RuIn₂ (space group P4/mmm, #123) was studied in r2SCAN, where its average volume per atom equals 21.1 Å^3/atom.
Within r2SCAN, ordered AgGaSe₁.₅S₀.₅ (space group C2, #5) is found to have an average volume per atom of 23.9 Å^3/atom.
Within r2SCAN, PrNiGe₃ (space group Cmmm, #65) is found to have an average volume per atom of 18.9 Å^3/atom.
YAsO₃ (space group Pnma, #62) was studied in HSE06, where its average volume per atom equals 13.8 Å^3/atom.
Mg₆Cd₂O (space group Fm-3m, #225) was studied in r2SCAN+rVV10, where its average volume per atom equals 18.3 Å^3/atom.
TiNb₅C₆ (space group C2/m, #12) was studied in LDA, where its average volume per atom equals 10.7 Å^3/atom.
Within HSE06+D3, HgGa₄As₄S (space group Cm, #8) is found to have an average volume per atom of 22.5 Å^3/atom.
Zn₁₆Ti₁₆O₄₇S (space group P1, #1) was studied in r2SCANh, where its average volume per atom equals 10.3 Å^3/atom.
Within r2SCAN, Ba2Pd5Au12 (space group R-3m) is found to have an average volume per atom of 19.5 Å^3/atom.
C₆H₉AsO₆ (space group R3c, #161) was studied in r2SCAN, where its average volume per atom equals 10.8 Å^3/atom. Experiment gives it a volume of 11.02 Å³/atom (diffraction).
Within r2SCAN, Co₉Si₄B₂ (space group I-42m, #121) is found to have an average volume per atom of 9.9 Å^3/atom.
Ti₁₅GeS₃₂ (space group R-3m, #166) was studied in r2SCANh, where its average volume per atom equals 19.7 Å^3/atom.
Within r2SCAN, SnO(SO₄) (space group C2/c, #15) is found to have an average volume per atom of 13.2 Å^3/atom.
Within r2SCAN, Y₁₅VO₁₆(O₂)₈ (space group Cm, #8) is found to have an average volume per atom of 12.7 Å^3/atom.
Within r2SCAN, Ag₂ZnSiSeS₃ (space group Cm, #8) is found to have an average volume per atom of 21.5 Å^3/atom.
Sr₁₆GeV₇O₃₂ (space group P-1, #2) was studied in r2SCAN+U, where its average volume per atom equals 13.2 Å^3/atom.